DFT results

VWO₄ (Cmmm), 5 GPa | DFT-PBEsol | density of states within about 0.2 eV of the Fermi level: 0.553 states/eV per atom | spin polarisation near the Fermi level: 12.58 % | largest spin moment on one atom: 1.194 μB
hübnerite (MnWO₄), ↑↓↑↓ spin stacking of (001) planes | PBE+U | largest spin moment on one atom: 4.626 μB | energy relative to the ferromagnetic start: -8.76 meV per Mn atom [observed: MnWO4 (P2/c): ordered moment = 4.42 μB (for Mn)]
CdS (P6₃mc), keeping the HgS lattice | PET-OMat-S (machine-learned potential) | bulk modulus: 46 GPa [observed: unstrained CdS (P63mc): bulk modulus = 62 GPa]
Ca₄BiAs (I4mm), 0.5 GPa | DFT-PBEsol | change in volume: -1.318 %
HfZrS3Se (P3m1), -1% uniaxial strain along [0001] | GW (G₀W₀@PBE) | computed smallest direct gap: 2.064 eV
Ni₄TiSnO₈ (F-43m) | RPBE (remark: not the ground state) | net moment: 0.6 μB per atom
Re₄Se₅S₃ (Cm) | r2SCAN+D3(BJ) | energy of formation: -0.3 eV per atom
SiS2-type BeCl₂, uniaxially strained by +4.5% along [001] | PBE0@PBE | computed band gap: 8.6 eV
Nb₃TiO₈ (P2/m) | MACE-MPA-0 (machine-learned potential) | bulk modulus: 217 GPa
Ba₂BiTaO₆ (C2/m) | r2SCAN+rVV10 (remark: doubtful: it includes the strain energy of another functional's geometry) | energy of formation: -2.9 eV per atom
ZrHfS₄ (R-3m) | optB88-vdW (remark: doubtful: it includes the strain energy of another functional's geometry) | energy of formation: -1.5 eV per atom
Sc₂InAl₃Cd₃O₁₂ (Cm) | DFT-PBEsol | mean electron mass: 0.36 electron masses
In2Al2As3Bi (R3m) | SevenNet-0 (machine-learned potential) | bulk modulus: 47 GPa
MgSc₂GeO₆ (P2₁/c) | DFT (r2SCAN) | lattice constant a: 5.011 Å | lattice constant b: 5.329 Å | lattice constant c: 8.967 Å | density: 4.711 g/cm³ | mean distance to the nearest neighbour: 1.937 Å | β of the conventional cell: 123.6 °
WMoS4 (P-6m2) | GW (G₀W₀@LDA) | computed band gap: 1.3 eV [observed: WMoS4 (alloy, P63/mmc): band gap = 1.4 eV (photoluminescence at ambient conditions)]
low quartz (SiO₂), (0001)-plane biaxial strain: -1.6% | DFT (LDA) | energy relative to the unstrained cell: 2.029 meV/atom | mean in-plane stress, positive in tension: -1.479 GPa